Simulation summary

HSE06 hybrid DFT run on Bi3 Sb1 Te6, atomically thin sheet finished: calculated band gap Eg = 1.3 eV
LDA (VWN) run on Cd2 Mg2 O3 S1 (P4/mmm) (remark: doubtful: the gap is so narrow that the bands may be crossed or inverted) finished: calculated band gap Eg = 0.1 eV
HSE06@PBE run on zinc telluride (P6₃mc), +1.5% uniaxial strain along [11-20] finished: calculated band gap Eg = 2.2 eV [lab value: unstrained ZnTe (cubic, F-43m): band gap = 2.28 eV (300 K, direct)]
DFT-LDA run on Al4 Ni3 Pt1 (P4/mmm), +0.8% biaxial strain in the (001) plane finished: calculated band gap Eg = 0.0 eV
DFT-LDA run on Cd5 Se5 Te1 Zn1 (Cm) finished: calculated band gap Eg = 0.3 eV
HSE03 run on Hf1 O8 Si2 Zr1 (Pmm2), at 7.5 GPa finished: calculated band gap Eg = 3.9 eV
DFT (PBE) run on Al2 Ga1 P3 (Cmc2₁), Cmc21 order with 33% unlike pairs finished: calculated band gap Eg = 1.8 eV
DFT (PBE) run on Nb2CN (Fd-3m) finished: calculated band gap Eg = 0.0 eV
DFT (PBEsol) run on tungsten disulphide, atomically thin sheet, +1.2% biaxial strain in its plane finished: calculated band gap Eg = 1.8 eV
PBE+U run on Al2 Hf1 O6 Sr1 (P4/mmm) finished: calculated band gap Eg = 2.2 eV
optB88-vdW run on SnSi4C5 (P3m1), -2% uniaxial strain along [1-100] finished: calculated band gap Eg = 0.5 eV
DFT-LDA run on zirconium mononitride (P6₃/mmc), on the lattice of NbN finished: calculated band gap Eg = 0.0 eV [lab value: unstrained ZrN (phase not stated): band gap = 0 eV (metallic, no gap)]
DFT-LDA run on S2 V3 (R32) finished: calculated band gap Eg = 0.0 eV
DFT (PBEsol) run on C4 Ge1 Si3 Sn2 (R3m), -0.5% biaxial strain in the (0001) plane finished: calculated band gap Eg = 0.0 eV
HSE06@PBE run on rhombohedral potassium niobium oxide finished: calculated band gap Eg = 4.3 eV
TPSS run on O6 Ru1 Sn1 Sr2 (I4/m) finished: calculated band gap Eg = 0.0 eV
HSE06@PBE run on O4 Pb1 Si1 (I4₁md) finished: calculated band gap Eg = 2.0 eV
PBE+D3 run on Ga1 In1 N2 (P3m1) finished: calculated band gap Eg = 0.2 eV [lab value: In0.5Ga0.5N (alloy, wurtzite, P63mc): band gap = 1.75 eV (film, 295 K, optical absorption)]
r2SCAN meta-GGA run on Hf2 S3 Se5 Zr2 (P3m1), +2% biaxial strain in the (0001) plane finished: calculated band gap Eg = 0.7 eV
DFT-LDA run on O2 Sn1 Zn1 (P4̄m2) finished: calculated band gap Eg = 0.0 eV
GW (G₀W₀@PBE) run on rock-salt caesium chloride (Fm3̄m) finished: calculated band gap Eg = 7.6 eV [lab value: CsCl (Pm-3m): band gap = 8.3 eV]
DFT-LDA run on cubic CsO₄Cl, -0.5% uniaxial strain along [110] finished: calculated band gap Eg = 5.4 eV
PBE0 run on Na4 O5 Te1 (P1̄) finished: calculated band gap Eg = 4.5 eV
DFT (PBEsol) run on N5 V1 Zr4 (R3̄m) finished: calculated band gap Eg = 0.0 eV